DFT results

Calculations on AgCuZnSiSe4 in I-4 with hybrid DFT (HSE06) yield a calculated smallest valence-to-conduction band gap at the same k-point of 1.468 eV and a median energy of optical excitations of 6.061 eV.
With DFT-PBEsol, we obtain for monoclinic intermetallic PtCu in C2 (under biaxial strain of -3.6% in the (100) plane) (remark: doubtful: the average over energy may be far from the value at the Fermi level itself, and can even change the other way) a density of electronic states g(E) within roughly 0.2 eV on either side of the Fermi level of 0.652 states/eV per atom.
Calculations on hexagonal delafossite YCuO₂ (under biaxial strain of -3% in the (0001) plane) with hybrid DFT (HSE06) yield an out-of-plane strain normal to (0001) of 1.840 %.
Calculations on rhombohedral Ga₂Al₂N₃P in R3m (under biaxial strain of -0.5% in the (0001) plane) with DFT-PBEsol yield a calculated electronic band gap of 0.0 eV.
Calculations on cubic PbSrBiSbO₆ in F4̄3m with vdW-DF-cx yield a calculated electronic band gap of 1.3 eV.
With SevenNet-0 (machine-learned potential), we obtain for orthorhombic La₅N₄As in Immm a V/N of 21 Å3/atom.
With hybrid DFT (HSE06), we obtain for B-Ta2O5 in C2/c (-1.5% uniaxial strain along [100]) a largest Ta–ligand distance in the first coordination shell of 2.166 Å and a strain averaged over the two transverse directions of 0.421 %.
With DFT-PBEsol, we obtain for tetragonal GeSi₅C₆ in P4̄m2 (fixed SnSi₅C₆ cell) a calculated smallest valence-to-conduction band gap at the same k-point of 1.319 eV.
With rSCAN, we obtain for rhombohedral NiSbSn in R3̄m (-1.5% biaxial strain parallel to (0001), zero out-of-plane strain) a density of electronic states g(E) within roughly 0.2 eV on either side of the Fermi level of 0.474 states/eV per atom.
Calculations on trigonal Mg₃Se₂Te in P3m1 with DFT (LDA) yield a calculated smallest valence-to-conduction band gap at the same k-point of 1.695 eV.
With vdW-DF-C09, we obtain for In3Al4As4Bi3 in R3m (remark: doubtful: it includes the strain energy of another functional's geometry) a heat of formation of -0.1 eV atom⁻¹.
Calculations on orthorhombic intermetallic LaMnAl₄ in Pmma with DFT-PBEsol yield a total magnetic moment per atom of 0.3 μB per atom.
Calculations on TiFe5 in F-43m with hybrid DFT (HSE06) (remark: doubtful) yield a density of electronic states g(E) within roughly 0.2 eV on either side of the Fermi level of 0.171 states/eV per atom, a spin polarisation of the electronic states near the Fermi level of 28.30 % and a highest spin moment of any atom of 3.254 μB.
With PET-OMat-S (machine-learned potential), we obtain for monoclinic Ga₄N₂PAs in Cm a V/N of 17 Å3/atom.
Calculations on tetragonal diplatinum silicide (under biaxial strain of +3.6% in the (100) plane) with r²SCAN+D3(BJ)-ATM+SOC yield a V/N of 16 Å3/atom. Measurements on unstrained Pt2Si (I4/mmm) find a volume of 15.49 Å³/atom (diffraction).
Calculations on rhombohedral intermetallic Ta₃Nb₄Rh₆ in R3̄m with DFT (r2SCAN) yield a V/N of 16 Å3/atom.